Q: What does r2SCAN give for La₂Rh₃Ge₅ (Ibam, No. 72)?
A: The net moment is 0.0 μB per atom.

Task: estimate the r2SCAN result for Si₂O₄N (Cm, No. 8).
Answer: net moment 0.0 μB per atom

Task: estimate the PBE result for TaWC (P3m1, No. 156).
Answer: net moment 0.0 μB per atom

Task: estimate the HSE06 result for Hg₃Re₂O₈S₂ (C2/c, No. 15).
Answer: net moment 0.0 μB per atom

When Mn3As2 (C2/m) is measured, the net moment is 0.198 μB/atom (in a field of 10 kOe, at a low temperature, by magnetometry, on a powder).
Q: What does r2SCAN give for Mn₃As₂ (Pn3̄m, No. 224)?
A: The net moment is 0.0 μB per atom.

Task: estimate the HSEsol result for BaBeGe₂Te₆ (P1, No. 1).
Answer: net moment 0.0 μB per atom

Q: What does r2SCAN give for Ho₆OsAu₂ (P6̄2m, No. 189) (remark: 4f moments left out)?
A: The net moment is 0.0 μB per atom.

Task: estimate the r2SCAN+rVV10 result for CsAu₄Sb₂ (I4/mmm, No. 139).
Answer: net moment 0.0 μB per atom

Q: What does HSE06 give for PbPtF6 (R-3)?
A: The net moment is 0.0 μB per atom.

Task: estimate the r2SCAN result for CuMg2AlSe4 (Pmn21).
Answer: net moment 0.0 μB per atom

Q: What does r2SCAN give for NaN₃ (R3̄m, No. 166)?
A: The net moment is 0.0 μB per atom.

Q: What does r2SCAN+rVV10 give for NaYTe₂ (I4₁/amd, No. 141)?
A: The net moment is 0.0 μB per atom.

Task: estimate the r2SCAN result for cubic NaSbO₃ (Fd3̄m, No. 227).
Answer: net moment 0.0 μB per atom

Task: estimate the r2SCAN result for Zr3C2N (P63/mmc).
Answer: net moment 0.0 μB per atom

Q: What does r2SCAN give for KTm(SO₄)₂ (C2/m, No. 12) (remark: 4f moments left out)?
A: The net moment is 0.0 μB per atom.

Q: What does r2SCAN give for LiSc2Re3 (P63/mmc)?
A: The net moment is 0.0 μB per atom.

Q: What does r2SCAN give for KZn₄P₃ (P4/mmm, No. 123)?
A: The net moment is 0.0 μB per atom.

Q: What does r2SCAN+rVV10 give for Sc₃PS₂I₂ (Immm, No. 71)?
A: The net moment is 0.0 μB per atom.

Task: estimate the r2SCAN result for BaZrWO6 (P6322).
Answer: net moment 0.0 μB per atom

Q: What does r2SCAN give for Ba₃Sn₂O₅(OH)₄ (C2/m, No. 12)?
A: The net moment is 0.0 μB per atom.

Q: What does r2SCAN+U give for Sr₄MnO₅ (P1̄, No. 2)?
A: The net moment is 0.0 μB per atom.

Q: What does r2SCAN give for SrRu2P2 (I4/mmm)?
A: The net moment is 0.0 μB per atom.

Task: estimate the r2SCAN result for CsTl₄F₅ (C2/m, No. 12).
Answer: net moment 0.0 μB per atom

Task: estimate the r2SCAN result for trirutile MgTa₂O₆.
Answer: net moment 0.0 μB per atom